| crystal | symmetry | case | theory | remark | formation energy per atom [eV/atom] | expt. |
|---|---|---|---|---|---|---|
| ZnAl2P2I2 | Fmm2 | - | PET-MAD-S 1.6+D3(BJ) (machine-learned potential) | - | -0.5 | - |
| cubic ZrSn3C4 | P-43m, no. 215 | - | PET-OMAD-S (machine-learned potential) | - | 0.6 | - |
| moncheite (platinum ditelluride) | - | - | revPBE | doubtful: it includes the strain energy of another functional's geometry | -0.3 | formation enthalpy = -81 kJ/mol (powder, 298.15 K, calorimetry) |
| trigonal BiVC2 | P3m1, no. 156 | - | rev-vdW-DF2 | doubtful: it includes the strain energy of another functional's geometry | 0.8 | - |
| hexagonal InGaS2 | P63mc, no. 186 | - | PET-OMat-S+D3(BJ) (machine-learned potential) | - | -0.6 | - |
| rock salt tantalum(IV) carbide | Fm-3m, no. 225 | - | r²SCAN | - | -0.7 | formation enthalpy = -34.2 kcal/mol (NaCl type, 298 K) |
| scheelite-type lutetium vanadate | I41/a, no. 88 | - | vdW-DF2 | doubtful: it includes the strain energy of another functional's geometry | -3.3 | - |
| PdSe | P63/mmc | - | GGA-PBE | - | -0.3 | - |
| rhombohedral Sb2SeTe2 | R3m, no. 160 | - | PET-OMat-S+D3(BJ) (machine-learned potential) | - | -0.2 | - |
| tetragonal YLuV2O8 | I-4, no. 82 | - | GGA-PBEsol | doubtful: it includes the strain energy of another functional's geometry | -3.0 | - |
| Al3GaP2N2 | Cmc21 | - | PET-MAD-S 1.6+D3(BJ) (machine-learned potential) | - | -0.8 | - |
| FeNbSe4 | Cm | sheet, 1 layer | PBE+D3(BJ) | - | -0.5 | - |
| orthorhombic Rb2HfI3Cl3 | Fmm2, no. 42 | - | SevenNet-0 (machine-learned potential) | - | -1.7 | - |
| Sc3InAlN5 | R3m | - | GGA-PBEsol | - | -1.4 | - |
| YScTa2O8 | P2 | - | TPSS | - | -3.2 | - |
| cubic Lu4SeS3 | Pm-3m, no. 221 | - | GGA-PBE | - | -1.7 | - |
| TiGeSi | C2/c | - | GGA-PBE | - | -0.5 | - |
| rhombohedral GaAlIn2O6 | R3, no. 146 | - | GGA-PBEsol | - | -2.1 | - |
| tetragonal Sr2ZrSnO6 | P4/mbm, no. 127 | - | SevenNet-0 (machine-learned potential) | - | -2.8 | - |
| K2WBr5Cl | I4mm | - | GGA-PBE | - | -1.1 | - |
| tetragonal Ag3ClF2 | I4/mmm, no. 139 | - | PET-MAD-S 1.6 (machine-learned potential) | - | -1.0 | - |
| monoclinic ScLuO3 | C2/m, no. 12 | - | GGA-PBEsol | - | -3.6 | - |
| BiSbSe2Te | P2/m | - | PBEsol+D3(BJ) | doubtful: it includes the strain energy of another functional's geometry | -0.3 | - |
| T-phase silver metaniobate | - | - | GGA-PBE | doubtful: it includes the strain energy of another functional's geometry | -1.8 | - |
| monoclinic PbCdTeSO6 | Pm, no. 6 | - | GGA-PBE | doubtful: it includes the strain energy of another functional's geometry | -1.0 | - |
| CuSn4 | Ccce | - | GGA-PBE | doubtful: it includes the strain energy of another functional's geometry | 0.0 | - |
| monoclinic Ga6TeSe3S2 | Cm, no. 8 | two-dimensional structure, layer count 1 | PBE+D3(BJ) | - | -0.5 | - |
| hexagonal Ti7Nb3Si6 | P-62m, no. 189 | - | optB88-vdW | doubtful: it includes the strain energy of another functional's geometry | -0.7 | - |
| triclinic Zn4Ge2SnSiN8 | P1, no. 1 | - | GGA-PBE | - | -0.2 | - |
| rhombohedral Hf4ZrCN4 | R3m, no. 160 | - | SCAN | doubtful: it includes the strain energy of another functional's geometry | -1.8 | - |
| alpha-quartz SiO2 | P3221 | - | SevenNet-l3i5+D3(BJ) (machine-learned potential) | - | -2.8 | formation enthalpy = -910.6 kJ/mol (298.15 K, CODATA key value) |
| monoclinic Sr5SbP2O12 | P2/m, no. 10 | - | SevenNet-0 (machine-learned potential) | - | -2.4 | - |